Simulation summary

Calculations on Mo1 Nb2 Zn1 in P4/mmm with DFT (PBEsol) yield a lowest Γ-point phonon frequency excluding acoustic modes (imaginary reported as negative) of 139.6 cm⁻¹.
With HSE06 hybrid DFT, we obtain for molybdenum phosphide in Cmcm (with the lattice vectors of CrP) (remark: without LO-TO splitting) a highest phonon wavenumber at q = 0 (without LO–TO splitting) of 631 cm⁻¹. Measurements on unstrained MoP (P-6m2) find a highest zone-centre phonon of 409 cm⁻¹ (single crystal, Raman at room temperature).
With WC, we obtain for K2HfH6 in P-62m a volume of 12.2 Å^3/atom.
Calculations on Bi1 K1 Li6 O6 in R$\bar{3}$m with r2SCAN+rVV10 yield a volume of 10.6 Å^3/atom. When it is measured, the volume is 10.65 Å³/atom (293 K, diffraction).
Calculations on Al1 Hf1 Si1 in P3$_{2}$12 with DFT (PBEsol) yield a density of states N(E) averaged over approximately E$_{F}$ ± 0.2 eV of 0.779 states/eV per atom.
Calculations on Au2 Ba3 Cl2 O4 Sr1 in Cm with DD-r2SCANH+SOC yield a calculated direct gap E$_{g}$,dir of 4.578 eV.
Calculations on N2 Si1 Sr1 in I$\bar{4}$2d with PET-MAD-S 1.6 (machine-learned potential) yield a compression modulus of 141 GPa.
Calculations on Cr1 Mn2 Pt1 in P4/mmm with PET-OMat-S (machine-learned potential) yield a ΔE$_{f}$ of -0.21 eV atom⁻¹.
With PBEsol+DMFT, we obtain for MgCo3Mn6O16 in P3m1 (remark: not the ground state) a calculated energy band gap of 1.95 eV.
Calculations on Ag1 Cu1 Ga2 Se4 in I$\bar{4}$ (at a pressure of 4 GPa) with PBE0-1/3 yield a volume of 22.1 Å^3/atom.
With optB88-vdW, we obtain for Al1 Cu1 Hf2 O6 in R3 (at a pressure of 8 GPa) a calculated direct gap E$_{g}$,dir of 1.987 eV.
Calculations on Pd2 Ta1 in Cmcm (+1.6% equibiaxial strain in (001)) with HSE06 hybrid DFT (remark: doubtful) yield a lowest Γ-point phonon frequency excluding acoustic modes (imaginary reported as negative) of 18.81 cm⁻¹.
Calculations on MgCdGe2P4 in I-4 with r2SCAN+rVV10 (remark: doubtful) yield a m$_{e}$* of 0.38 mₑ.
With HSE06 hybrid DFT, we obtain for Au1 Ir1 S2 in R$\bar{3}$m a calculated energy band gap of 2.11 eV.
With optB88-vdW, we obtain for cadmium stannate in C2/m (remark: doubtful: it includes the strain energy of another functional's geometry) a total energy with respect to the Pbam structure of 76.86 meV/atom.
With SCAN+rVV10, we obtain for Pt1 Sn2 Te6 in P$\bar{3}$m1 (remark: doubtful) a density of states N(E) averaged over approximately E$_{F}$ ± 0.2 eV of 0.446 states/eV per atom.
With PET-OMAD-S (machine-learned potential), we obtain for Mg4 S1 Se3 in Pm$\bar{3}$m (at a pressure of 6 GPa) a lattice thermal conductivity (κ$_{xx}$ + κ$_{yy}$ + κ$_{zz}$)/3 at 300 K of 15.63 W/(m·K) and an isotopically pure lattice thermal conductivity κ$_{pure}$ at 300 K, averaged over x, y and z of 16.20 W/(m·K).
Calculations on O8 Sn3 Zr1 in Pmmm with r2SCAN meta-GGA yield a polycrystalline shear modulus in the Voigt-Reuss-Hill approximation of 97.64 GPa, a Hill-averaged Young's modulus of 253.3 GPa, a polycrystalline Poisson's ratio ν (Hill average) of 0.297, an isotropic aggregate V$_{P}$ of 7.244 km/s and a transverse elastic wave velocity in the polycrystal of 3.893 km/s.
Calculations on Ba1 Cu1 Sn1 in P$\bar{6}$m2 with DFT (PBEsol) yield a compression modulus of 45 GPa.
With HSE03+SOC, we obtain for Al1 Ga2 Ti1 in I$\bar{4}$m2 (with the lattice vectors of ZrGa$_{2}$Al) a density of states N(E) averaged over approximately E$_{F}$ ± 0.2 eV of 0.342 states/eV per atom and an average Fermi velocity of 6.276 10⁵ m/s.
Calculations on C15 TaV$_{2}$ in Fd$\bar{3}$m (+1.6% equibiaxial strain in (111)) with HISS yield a volume of 14.7 Å^3/atom. In experiments on unstrained TaV2 (Fd-3m), the volume is 15.29 Å³/atom (diffraction).
Calculations on Ag2 Co3 Cu3 in P3m1 with DFT (PBEsol) yield a calculated energy band gap of 0.00 eV.
With r2SCAN+SOC, we obtain for Li2 S5 Sr2 Th1 in C2/m a calculated energy band gap of 1.98 eV.
With SevenNet-l3i5 (machine-learned potential), we obtain for HfInTe2 in R-3m (remark: without LO-TO splitting) a highest phonon wavenumber at q = 0 (without LO–TO splitting) of 186 cm⁻¹.